{"formula": "LaYScAlO6", "sg": "R3", "case": "-1% uniaxial strain along [11-20]", "xc": "PBEsol", "average volume per atom [Å^3/atom]": 12}
{"formula": "HgMg4S5", "sg": "I-4", "case": "+3% uniaxial strain along [110]", "xc": "CHGNet 0.3.0 (machine-learned potential)", "average volume per atom [Å^3/atom]": 24}
{"formula": "PdCuAsO", "sg": "P4/nmm", "xc": "SevenNet-l3i5 (machine-learned potential)", "average volume per atom [Å^3/atom]": 17}
{"formula": "NpSn3", "sg": "P4/mmm", "observed": "NpSn3 (Pm-3m): volume = 24.77 Å³/atom (diffraction)", "xc": "r2SCAN", "average volume per atom [Å^3/atom]": 26}